Calculated properties

| formula | space group | experimental value | functional | result |
|---|---|---|---|---|
| ZnMg5Se6 | No. 12 | - | MACE-MPA-0 (machine-learned potential) | G_H 38.68 GPa; Young's modulus (Voigt–Reuss–Hill average) 96.30 GPa; Poisson's ratio ν_H in the Hill approximation 0.245; longitudinal wave speed c_L in a polycrystal 5.077 km s⁻¹; shear sound speed (polycrystalline) 2.951 km s⁻¹; Debye temperature Θ_D from the average sound velocity 355.7 K |
| Na3PSe3 | No. 198 | - | PET-OMAD-S (machine-learned potential) | G_H 10.47 GPa; Young's modulus (Voigt–Reuss–Hill average) 26.77 GPa; elastic modulus C11 32.83 GPa; elastic modulus C12 13.78 GPa; elastic modulus C44 11.15 GPa; Poisson's ratio ν_H in the Hill approximation 0.278 |
| Sc3GaAs4 | P3m1 | - | PBEsol | G_H 8.47 GPa; Young's modulus (Voigt–Reuss–Hill average) 24.29 GPa; elastic modulus C11 84.44 GPa; elastic modulus C12 81.50 GPa; elastic modulus C13 30.44 GPa; elastic modulus C33 103.7 GPa |
| NiZn4 | Im-3m | - | PET-OMat-S (machine-learned potential) | G_H 35.95 GPa; Young's modulus (Voigt–Reuss–Hill average) 91.83 GPa; elastic modulus C11 103.1 GPa; elastic modulus C12 51.43 GPa; elastic modulus C44 44.86 GPa; Poisson's ratio ν_H in the Hill approximation 0.277 |
| wurtzite AlP | P63mc | - | GFN1-xTB (tight binding) | G_H 36.97 GPa; Young's modulus (Voigt–Reuss–Hill average) 94.08 GPa; elastic modulus C11 123.0 GPa; elastic modulus C12 48.50 GPa; elastic modulus C13 34.01 GPa; elastic modulus C33 140.7 GPa |
| delta-NbN | - | shear modulus = 165 GPa (Voigt average of elastic constants measured by neutron scattering), Young's modulus = 360 GPa (cubic, 298 K), Poisson's ratio = 0.26 (sound velocity); NbN (hexagonal epsilon-NbN, P63/mmc): longitudinal speed of sound = 8.77 km/s (ceramic, 300 K, ultrasonic interferometry), transverse speed of sound = 4.91 km/s (ceramic, 300 K, ultrasonic interferometry) | MACE-MPA-0 (machine-learned potential) | G_H 63.74 GPa; Young's modulus (Voigt–Reuss–Hill average) 179.8 GPa; E − E(I41md) 62.87 meV/atom; Poisson's ratio ν_H in the Hill approximation 0.410; longitudinal wave speed c_L in a polycrystal 7.220 km s⁻¹; shear sound speed (polycrystalline) 2.813 km s⁻¹ |
| antifluorite SnMg2 | - | shear modulus = 34.2 GPa (single crystal, isotropic average of measured single-crystal elastic constants), C11 = 82.4 GPa (sound velocities), C12 = 20.8 GPa, C44 = 36.6 GPa (300 K) | PBEsol | G_H 28.35 GPa; Young's modulus (Voigt–Reuss–Hill average) 70.13 GPa; elastic modulus C11 76.88 GPa; elastic modulus C12 28.17 GPa; elastic modulus C44 31.38 GPa; Poisson's ratio ν_H in the Hill approximation 0.237 |
| NbSbO5 | No. 9 | - | MACE-MPA-0 (machine-learned potential) | G_H 68.01 GPa; Young's modulus (Voigt–Reuss–Hill average) 169.9 GPa; Poisson's ratio ν_H in the Hill approximation 0.249; longitudinal wave speed c_L in a polycrystal 6.012 km s⁻¹; shear sound speed (polycrystalline) 3.474 km s⁻¹; Debye temperature Θ_D from the average sound velocity 496.0 K |